Fe3Co3PdPt2Ni3 [Pm] was studied in WC, where its magnetization M equals 1.31 μ_B/atom.

The (11-20) surface of In2SiS [R3m] (4.3 Å film) was studied in PET-OMAD-S (machine-learned potential), where its surface energy per unit area equals 0.41 J/m².

Within DFT (PBE), Cs substituting for Ba in BaTiO3 [Amm2] (under +1% of biaxial strain in the (001) plane, 1 in 6) (remark: doubtful: it includes the strain energy of another functional's geometry) is found to have a substitution energy of 5.45 eV.

Within DFT (PBEsol), ordered PbTe0.25Se0.75 [Pm-3m] is found to have a cell parameter a of 6.198 Å.

orthorhombic WP2 was studied in DFT (PBE), where its mean density of states in a window of roughly ±0.4 eV centred on EF equals 0.190 states/eV per atom.

Within PBE+D3, a (110) slab of rock-salt InN [Fm-3m] (8.2 Å slab) (remark: doubtful: it includes the strain energy of another functional's geometry) is found to have a surface energy per unit area of 1.86 J/m².

Within DFT (PBEsol), a (001) slab of B20 RuGe [P213] (7.2 Å slab) is found to have a surface energy per unit area of 1.94 J/m².

Within RPBE+D3, a freestanding sheet of BiSb3Se2Te4 [Cm] (2-layer) (remark: doubtful) is found to have a valence band maximum below the vacuum level of 4.71 eV.

A (111) slab of auricupride (Cu3Au) (6.6 Å slab) was studied in PET-OMAD-S (machine-learned potential), where its surface energy per unit area equals 1.39 J/m².

Within DFT (PBE), the (10-10) surface of Mg3SeTe2 [P63mc] (7.8 Å film) is found to have a mean nearest-neighbour (NN) spacing of 2.645 Å, a height difference between the highest and lowest nuclei in the film of 5.843 Å and a minimum nearest-neighbour distance of 2.472 Å.

Within DFT-LDA, a (101) slab of Zr2Fe [I4/mcm] (6.3 Å slab) is found to have a calculated bandgap energy of 0.00 eV. Experimentally, bulk Zr2Fe (I4/mcm) has a band gap of 0 eV (a metal, no gap).

Within HSE06+D3(BJ), LaY3O6 [P3m1] is found to have a calculated Eg (direct) of 5.864 eV.

A (11-20) slab of TiCuAl3 [P3m1] (6.2 Å slab) was studied in DFT (PBE), where its mean density of states in a window of roughly ±0.2 eV centred on EF equals 0.769 states/eV per atom.

A Se substitutional on Te in zinc-blende CdTe (site fraction 1/16) was studied in PET-OMat-S (machine-learned potential), where its substitution energy equals -0.26 eV.

Ga3P2As [Imm2] was studied in HSE06@PBE, where its calculated bandgap energy equals 1.90 eV.

Within DFT-LDA, the (11-20) surface of AgAl6 [R-3] (3.8 Å film) is found to have a mean density of states in a window of roughly ±0.2 eV centred on EF of 0.362 states/eV per atom.

Within AM05, a (100) slab of YAlSi [Cmcm] (4.0 Å slab) (remark: doubtful: it includes the strain energy of another functional's geometry) is found to have a surface energy per unit area of 1.49 J/m².

Within MACE-MPA-0+D3(BJ) (machine-learned potential), BaCaZr2O6 [Fm-3m] (remark: doubtful: the cell and its end members may not have kept one structure) is found to have a BaZrO3–CaZrO3 mixing energy (Pm-3m endmembers as reference) of 4.178 meV atom⁻¹.

A freestanding sheet of ordered InSe0.5S0.5 [R3m] (4-layer) was studied in SevenNet-0+D3(BJ) (machine-learned potential), where its cleaving energy equals 0.29 J/m².

Within DFT (PBEsol), a (11-20) slab of MgZrN2 [R-3m] (6.4 Å slab) is found to have a CBM depth below vacuum of 2.09 eV.

A sheet of 1T-HfSe2 [P-3m1] (3 layers) was studied in revPBE, where its CBM depth below vacuum equals 5.00 eV.

A neutral N vacancy (next to 3 Si) in ordered Ge1.5Si1.5N4 [P-6] (28-atom cell, chemical potentials of the pure elements) was studied in PBEsol+D3(BJ) (remark: doubtful: it includes the strain energy of another functional's geometry), where its defect formation energy equals 6.11 eV.

Within DFT (PBEsol), a (001) slab of WMo2Ge4Si2 [C2/m] (18.7 Å slab) is found to have a mean nearest-neighbour (NN) spacing of 2.601 Å, a height difference between the highest and lowest nuclei in the film of 16.83 Å and a minimum nearest-neighbour distance of 2.494 Å.

A (001) slab of PtPdTe4 [P21/c] (13.3 Å slab) was studied in DFT-LDA (remark: doubtful: it includes the strain energy of another functional's geometry), where its surface energy per unit area equals 0.52 J/m².

Within r2SCAN meta-GGA, a sheet of Bi2Sb4Se3Te6 is found to have a valence band maximum below the vacuum level of 5.30 eV.

Within rVV10, a neutral Zr vacancy in ZrMoTe4 [P21/m] (24-atom host supercell) is found to have a mean density of states in a window of roughly ±0.4 eV centred on EF of 0.573 states/eV per atom.

Within HSE06 hybrid DFT, LiAgNb2O6 [R3] (remark: doubtful: it includes the strain energy of another functional's geometry) is found to have an AgNbO3–LiNbO3 mixing energy (R-3 endmembers as reference) of 20.23 meV atom⁻¹.

Within PBE+D3(BJ), a freestanding sheet of SnCuO2 [P4mm] (2-layer) is found to have a mean nearest-neighbour (NN) spacing of 2.027 Å, a thickness between the outermost atoms of 5.864 Å and an average interlayer spacing of 4.318 Å.

InGa3Al2N6 [Cm] was studied in SevenNet-0 (machine-learned potential), where its volume equals 12.0 Å³ per atom.

AgFeAs [P4/nmm] was studied in DFT (PBE), where its softest optical mode frequency at q = 0 (negative if unstable) equals 79.95 cm-1.

Within revPBE, a (110) slab of TiPtSi [F-43m] (6.3 Å slab) is found to have an E_vac − EF of 4.00 eV.

Within DFT (PBEsol), a Na substitutional on Mg in layered perovskite Rb2MgF4 (site fraction 1/5) is found to have a cell parameter a of 4.114 Å, a unit-cell parameter c of 13.79 Å, an average distance from the dopant site to its 6 nearest neighbors of 2.241 Å and a change in average atomic volume of 3.488 %.